First-principles data

Crystal; Symmetry; System; Theory; Remark; Result; lab value
GeZr3O8; Amm2; -; MACE-MPA-0 (machine-learned potential); -; enthalpy of formation -3.0 eV/atom; -
LiMn2O3; C2/c; +3% biaxial strain parallel to (100); PBEsol; not the ground state; "near-Fermi-level density of states (DOS, window half-width ≈ 0.4 eV) 0.388 states/eV per atom; spin polarization around the Fermi energy 11.15 %; maximum site-projected spin moment 3.565 μ_B; mean in-plane stress σ∥ (positive = tensile) 6.671 GPa"; -
In2TeSe; R3m; -; PBE+D3(BJ); without LO-TO splitting; highest Γ-point phonon frequency 207 cm-1; -
Rb2PtH6; Fm-3m; -; HSE06@PBE; -; theoretical band gap 5.0 eV; -
InAlN2; P3m1; ε_[0001] = +2%, uniaxial; PBE; -; "strain-induced change in total energy 4.454 meV atom⁻¹; longitudinal stress in uniaxial tension (+) or compression (−) 5.539 GPa"; -
GaAl2P3; P3m1; -; PBE; -; theoretical band gap 1.6 eV; -
Mo4SSe4Te3; P3m1; -; r2SCAN+rVV10; -; lowest zone-center optical phonon frequency (negative if imaginary) 16.27 cm-1; -
Pb2ZrTiO6; Imm2; -; PBE; -; directionally averaged hole effective mass (harmonic mean) 0.553 mₑ; -
SrMn2As2; P-3m1; -; LAK; -; maximum site-projected spin moment 4.014 μ_B; ordered moment 3.6 μB (trigonal CaAl2Si2-type, for Mn, neutron diffraction)
In3GaP4; Amm2; with the lattice vectors of In3GaAs4; PET-OMat-S (machine-learned potential); -; bulk elastic modulus 32 GPa; -
MoMg; Pm-3m; on the lattice of TiMg; PBEsol; doubtful; net spin moment 0.5 μB/atom; -
In2AlP3; P3m1; under biaxial strain of +2% in the (11-20) plane, other dimensions fixed; PBE; -; lowest zone-center optical phonon frequency (negative if imaginary) 53.05 cm-1; -
HfSiO4; P2; -; PBEsol; -; mean atomic volume 15 Å³ per atom; HfSiO4 (I41/amd): volume 10.73 Å³/atom (diffraction)
GeSSe; -; two-dimensional (2D) nanosheet, biaxial in-plane strain ε = +3%; PBE+D3(BJ); -; "strain-induced change in total energy 19.38 meV atom⁻¹; average in-plane stress (tensile positive) 2.741 N/m"; -
Ta3Sb2; R-3m; -; r2SCAN+rVV10; -; near-Fermi-level density of states (DOS, window half-width ≈ 0.2 eV) 0.543 states/eV per atom; -
Bi2MoO6; Cmce; at 4 gigapascals; PBEsol; -; mean atomic volume 13 Å³ per atom; Bi2MoO6 (Pca21) at ambient pressure: volume 13.59 Å³/atom (diffraction)